Simulation summary

HSE06@PBE predicts that Pb2HfSnO6 in Pmm2 has a calculated band gap of 3.94 eV. SCAN gives ScLuAl2O6 in P-3m1 a calculated band gap of 4.60 eV. HSE06@PBE predicts that monoclinic GeMgO2 in #11 has a calculated band gap of 3.16 eV. As measured, unstrained Zn0.25Cd0.75O (alloy, Fm-3m) has an optical gap of 2.8 eV. PW91 gives cubic ordered Zn0.25Cd0.75O in #215 (uniaxial strain ε = +2.25% along [001]) a calculated band gap of 0.00 eV.